Computed values

According to r²SCAN, orthorhombic LaOs2B2 [Fddd, orthorhombic] has a bulk modulus K of 198 GPa.
At the r2SCAN+rVV10 level, trigonal Zn2ScTe4 [P-3m1, trigonal] shows a bulk modulus K of 39 GPa.
At the r²SCAN level, tetragonal Si2C [I-42d, tetragonal] shows a bulk modulus K of 141 GPa.
According to r²SCAN, Nb4RuPt3 [I4/mmm] has a bulk modulus K of 250 GPa.
At the r²SCAN level, rhombohedral Li7Ta7WO24 [R3, rhombohedral] shows a bulk modulus K of 124 GPa.
According to r²SCAN, rhombohedral Sc4Hf3O12 [R3, rhombohedral] has a bulk modulus K of 204 GPa.
According to r²SCAN, orthorhombic CoNi4Sb4Te [Cmcm, orthorhombic] has a bulk modulus K of 114 GPa.
At the r2SCAN+U level, cubic Ni3CoO4 [Pm-3m, cubic] shows a bulk modulus K of 207 GPa.
At the r2SCAN+rVV10 level, monoclinic ordered Ba0.5Sr0.5I2 [P2/m, monoclinic] shows a bulk modulus K of 11 GPa.
At the r2SCAN+U level, monoclinic AuWSbO6 [C2/c, monoclinic] shows a bulk modulus K of 101 GPa.
According to r2SCAN+U, tetragonal SrV2As2O8 [P4bm, tetragonal] has a bulk modulus K of 41 GPa.
At the r²SCAN level, orthorhombic InPO4 [Pmn21, orthorhombic] shows a bulk modulus K of 56 GPa. As measured, InPO4 (Cmcm) has a bulk modulus of 97 GPa (powder, synchrotron XRD in a diamond anvil cell).
At the r²SCAN level, AcWO4Cl [P21/c] shows a bulk modulus K of 65 GPa.
According to r2SCAN+rVV10, rhombohedral CdGaSbS [R3m, rhombohedral] has a bulk modulus K of 58 GPa.
According to r²SCAN, hexagonal Cr2GaN [P63/mmc, hexagonal] has a bulk modulus K of 152 GPa.
According to r2SCAN+rVV10, monoclinic RbInAs [P21/c, monoclinic] has a bulk modulus K of 24 GPa.